Simulation summary

ZnHfO3 (R3c) was studied in r²SCAN+D3(BJ)-ATM, where its average high-frequency dielectric constant equals 4.380, its zero-frequency electronic refractive index (directional average) equals 2.093 and its birefringence (ne − no) equals -0.032.
Within PET-MAD-S 1.6 (machine-learned potential), Be3Cd3Se2Te4 (P3m1) is found to have a ΔHf of -0.5 eV per atom.
LaIn2Ge2 (P-3m1) was studied in HSE06, where its lowest q = 0 optical phonon frequency ν_opt (minus sign if imaginary) equals 70.82 cm⁻¹.
ordered In₀.₂₅Ga₀.₂₅Al₀.₅P (P-42m) was studied in r2SCAN, where its ΔHf equals -0.6 eV per atom.
Within r²SCAN+rVV10, LaNi2B2 (C2/c) is found to have a volume per atom of 13 Å^3/atom.
B₂NP (P-4m2) was studied in GLLB-SC, where its directional harmonic mean hole mass ⟨1/mh*⟩⁻¹ equals 0.334 mₑ.
Au₂SnSTe₂ (P3m1) was studied in optB88-vdW, where its density of electronic states g(E) within roughly 0.2 eV on either side of the Fermi level equals 0.554 states/eV per atom.
Within PET-OMat-S (machine-learned potential), Mg₂CdHgZn₂Te₆ (P2) ((001) biaxial strain, ε = -1.2%) is found to have an energy difference ΔE with respect to the unstrained lattice of 2.168 meV/atom and a mean in-plane stress σ∥ (positive = tensile) of -0.969 GPa.
Within PET-OMat-S (machine-learned potential), ZnGa₂PbN₄ (Pmm2) is found to have a bulk modulus B0 of 132 GPa.
Within PBEsol, SrAg2GaS4 (I-42m) is found to have a density of electronic states g(E) within roughly 0.2 eV on either side of the Fermi level of 0.334 states/eV per atom.
Fr₂CaCl₄ (I4/mmm) was studied in PET-MAD-S 1.6 (machine-learned potential) (remark: without LO-TO splitting), where its maximum zone-center phonon frequency (no LO-TO splitting) equals 262 cm⁻¹.
Sc₃IrGa₅ (P-62m) was studied in r2SCAN, where its intrinsic resistivity at 300 K equals 27 uOhm cm.
Within vdW-DF3-opt1, cubic AlAs is found to have a ΔHf of -0.5 eV per atom. When it is measured, the formation enthalpy is -116.3 kJ/mol, or -0.6027 eV/atom (298.15 K).
Within PBEsol, Tl₂HSBr (P2₁/m) (-2% uniaxial deformation along [100]) (remark: without LO-TO splitting) is found to have a maximum zone-center phonon frequency (no LO-TO splitting) of 2482 cm⁻¹.
CoRhFeGa (Pmmm) was studied in HSE06, where its net magnetization equals 1.3 μB per atom.
Within PET-MAD-S 1.6 (machine-learned potential), HfMoN₂ (Pnnm) is found to have a lowest q = 0 optical phonon frequency ν_opt (minus sign if imaginary) of 69.16 cm⁻¹.
Within HSE06, Nb2WCN2 (Pm) is found to have a theoretical VBM–CBM gap of 0.0 eV.
stannite Cu2CdGeSe4 (I-42m) (+0.8% uniaxial strain along [100]) was studied in r2SCAN (remark: without LO-TO splitting), where its maximum zone-center phonon frequency (no LO-TO splitting) equals 263 cm⁻¹. When unstrained Cu2CdGeSe4 (Pmn21) is measured, the highest zone-centre phonon is 277 cm⁻¹ (powder, 295 K, micro-Raman).
BeZnCd4Te6 (Cm) was studied in MS0, where its volume per atom equals 31 Å^3/atom.
Ag2Ga2S3Te (C2) (+0.75% biaxial strain in the (010) plane) was studied in PET-OMat-S (machine-learned potential), where its lowest q = 0 optical phonon frequency ν_opt (minus sign if imaginary) equals 34.47 cm⁻¹.
AlBP₂ (P3m1) (+0.5% uniaxial deformation along [1-100]) was studied in r2SCAN, where its mean transverse strain ε_trans equals -0.087 %.
Within LDA, ordered Al₀.₅Ga₁.₅NSb (P3m1) is found to have a volume per atom of 18 Å^3/atom.
Ca₂Nb₂O₇ (C2/m) was studied in PBEsol, where its VRH shear modulus G equals 29.65 GPa, its Young's modulus (Voigt–Reuss–Hill average) equals 80.32 GPa, its polycrystalline Poisson's ratio ν (Hill average) equals 0.354, its polycrystalline longitudinal sound velocity equals 6.044 km s⁻¹ and its transverse elastic wave velocity in the polycrystal equals 2.869 km s⁻¹.
TaPt₅ (Cmmm) (under an applied pressure of 4 GPa) was studied in PBEsol, where its lowest q = 0 optical phonon frequency ν_opt (minus sign if imaginary) equals 100.0 cm⁻¹.
Within r2SCAN, BaSn₂ (P-3m1) (remark: without LO-TO splitting) is found to have a maximum zone-center phonon frequency (no LO-TO splitting) of 156 cm⁻¹.
CdHgZn2Te4 (I-4) was studied in Stillinger-Weber (force field), where its lowest q = 0 optical phonon frequency ν_opt (minus sign if imaginary) equals 68.68 cm⁻¹.
Within PBEsol, Cs₂Sb₂OTe₃ (P1) (remark: without LO-TO splitting) is found to have a maximum zone-center phonon frequency (no LO-TO splitting) of 524 cm⁻¹.
Within PBEsol, ScPdZn (Cmcm) is found to have a theoretical VBM–CBM gap of 0.0 eV.
Sc₃Pd₂Pt (P4/mmm) was studied in PBEsol (remark: without LO-TO splitting), where its maximum zone-center phonon frequency (no LO-TO splitting) equals 248 cm⁻¹.
Within SG4, NbRuGe (P-6m2) is found to have a (ρλ)_ab of 14.58 10⁻¹⁶ Ω m² and a (ρλ)_c of 6.229 10⁻¹⁶ Ω m².
Within PBEsol, B₅N₄As (I-4) is found to have a directional harmonic mean hole mass ⟨1/mh*⟩⁻¹ of 0.609 mₑ, a VRH shear modulus G of 272.0 GPa, a Young's modulus (Voigt–Reuss–Hill average) of 622.7 GPa, a stiffness matrix element C11 of 622.0 GPa and a stiffness matrix element C12 of 103.2 GPa.
Within N12, VCuAs (P4/nmm) is found to have a Debye temperature ΘD from the average sound velocity of 289.2 K.